{"compound": "ordered In0.6Al0.4As", "space_group": "I-4m2", "method": "HSE06 hybrid DFT", "calculated smallest direct gap [eV]": 1.153}
{"compound": "strontium titanate", "space_group": "R3c", "method": "SCAN0", "calculated smallest direct gap [eV]": 4.635, "experiment": "SrTiO3 (cubic perovskite, Pm-3m): smallest direct gap 3.75 eV"}
{"compound": "O12Pb3Sr4Zr", "space_group": "P-1", "method": "HSE06 hybrid DFT", "calculated smallest direct gap [eV]": 2.288}
{"compound": "CuLuSe2", "space_group": "C2/m", "method": "HSE06 hybrid DFT", "calculated smallest direct gap [eV]": 2.167}
{"compound": "yttrium oxyselenide", "space_group": "P-3m1", "method": "EV93", "calculated smallest direct gap [eV]": 3.152}
{"compound": "zinc diarsenide", "space_group": "Pna2_1", "system": "cell parameters taken from ZnP2", "method": "HSEsol+SOC", "calculated smallest direct gap [eV]": 2.157, "experiment": "unstrained ZnAs2 (P21/c): band gap 0.92 eV"}
{"compound": "In2PSb", "space_group": "Cm", "method": "evGW0@r²SCAN", "calculated smallest direct gap [eV]": 0.472}
{"compound": "F2HNa", "space_group": "P6_3/mmc", "method": "GW (G0W0@PBE)", "calculated smallest direct gap [eV]": 11.84}
{"compound": "Ca2O6ScTa", "space_group": "I4/m", "method": "BEEF-vdW", "calculated smallest direct gap [eV]": 3.681}
{"compound": "wurtzite BeSe", "space_group": "P63mc", "system": "+3% biaxial strain in the (11-20) plane, other dimensions held", "method": "HSE06 hybrid DFT", "calculated smallest direct gap [eV]": 4.670, "experiment": "unstrained BeSe (zincblende, F-43m): smallest direct gap 5.5 eV (direct gap at zone centre)"}
{"compound": "MgCN2", "space_group": "R-3m", "method": "GW (G0W0@r²SCAN)", "calculated smallest direct gap [eV]": 6.900}
{"compound": "B1 sodium bromide", "system": "uniaxially strained by +1% along [110]", "method": "GW (G0W0@PBE)", "calculated smallest direct gap [eV]": 6.713, "experiment": "unstrained NaBr (Fm-3m): band gap 7.1 eV"}
{"compound": "ordered In0.25Al0.75Sb", "space_group": "R3m", "system": "cell parameters taken from GaAl3Sb4", "method": "HSE06 hybrid DFT", "calculated smallest direct gap [eV]": 1.540}
{"compound": "Rb4SSe", "space_group": "P4/mmm", "system": "+0.5% biaxial strain in the (001) plane", "method": "HSE03+SOC", "calculated smallest direct gap [eV]": 2.497, "energy relative to the unstrained cell [meV/atom]": 0.201, "mean in-plane stress, positive in tension [GPa]": 0.154}
{"compound": "Lu2BiSbO6", "space_group": "R3", "system": "+1% biaxial strain in the (0001) plane", "method": "PBEsol+D3", "calculated smallest direct gap [eV]": 3.128}
{"compound": "wurtzite gallium antimonide", "space_group": "P6_3mc", "method": "HSE06 hybrid DFT", "calculated smallest direct gap [eV]": 0.774, "experiment": "GaSb (P63mc): band gap 0.84 eV (nanostructure, monochromated valence EELS onset)"}